Computed values

Ag1 La1 O1 S1 in P4/nmm | DFT-PBE | volume: 19.2 Å³/atom; vs experimental value: volume = 18.53 Å³/atom (diffraction)
Cu5 Eu2 Si8 in P$\bar{3}$m1 | PBE+U | volume: 17.1 Å³/atom
Co6 Nb1 Ti1 in P4/mmm, +0.75% (001) biaxial strain | DFT-PBEsol | volume: 11.3 Å³/atom
Ge1 Si1 Sn1 in Imm2, +1% uniaxial deformation along [100] | LAK | volume: 27.0 Å³/atom
ordered W$_{0.5}$Mo$_{0.5}$S$_{1.5}$Se$_{0.5}$ in P3m1 | PET-OMat-S+D3(BJ) (machine-learned potential) | volume: 18.1 Å³/atom
Al1 B1 Ga1 P3 in C222$_1$ | DFT-PBE | volume: 17.3 Å³/atom
As1 Bi3 Ca2 Mg4 in Cm, +1.2% uniaxial deformation along [001] | DFT-PBE | volume: 29.0 Å³/atom
ordered Ba$_{0.5}$Sr$_{0.5}$ZrO$_3$ in Amm2 | DFT-PBE | volume: 14.8 Å³/atom
MgZnO2 in P4/mmm | DFT-PBEsol | volume: 10.7 Å³/atom
Ba1 Bi1 Fe1 O6 Sr1 in F$\bar{4}$3m | MACE-MPA-0 (machine-learned potential) (remark: not the ground state) | volume: 14.3 Å³/atom
Cu1 O4 Sn3 in P4mm, -2.4% (100) biaxial strain | PBE+D3(BJ) | volume: 16.2 Å³/atom
ordered Si$_{1.5}$Ge$_{0.5}$C in Cm, -2.4% (001) biaxial strain | DFT-PBEsol | volume: 12.7 Å³/atom
CaTi2O5 in Pmmn, at 15 GPa | PET-MAD-S 1.6 (machine-learned potential) | volume: 10.5 Å³/atom
Cu1 N2 Na1 Sn1 in P$\bar{4}$m2 | PET-MAD-S 1.6 (machine-learned potential) | volume: 15.4 Å³/atom
ordered In$_{0.75}$Ga$_{0.25}$N in R3m | DFT-PBE | volume: 15.0 Å³/atom
δ′-Ti$_2$N, -1.6% (001) biaxial strain | GFN1-xTB (tight binding) | volume: 12.1 Å³/atom; vs experimental value: unstrained Ti2N (I41/amd): volume = 12.58 Å³/atom (diffraction)
Ag11 Cu1 Sn4 in Fmm2, +1.5% (010) biaxial strain | PET-OMAD-S (machine-learned potential) | volume: 18.0 Å³/atom
C1 N1 Ti2 in R$\bar{3}$m | DFT-PBEsol | volume: 9.6 Å³/atom
C3 Ge2 in R3m, at 4 GPa | rVV10 | volume: 11.2 Å³/atom
vacancy-ordered double perovskite Cs$_2$SnCl$_6$ in Fm$\bar{3}$m | DFT-PBEsol | volume: 30.8 Å³/atom; vs experimental value: volume = 30.97 Å³/atom (diffraction)
In2NBr in R3m, at 1 GPa | DFT-PBE | volume: 24.6 Å³/atom
Hf3 O8 Sn1 in I$\bar{4}$2m | DFT-PBE | volume: 11.3 Å³/atom
As1 B3 N2 in Cm | rev-vdW-DF2 | volume: 10.5 Å³/atom
Co1 Fe2 Mn2 in Cm | SevenNet-l3i5 (machine-learned potential) | volume: 10.9 Å³/atom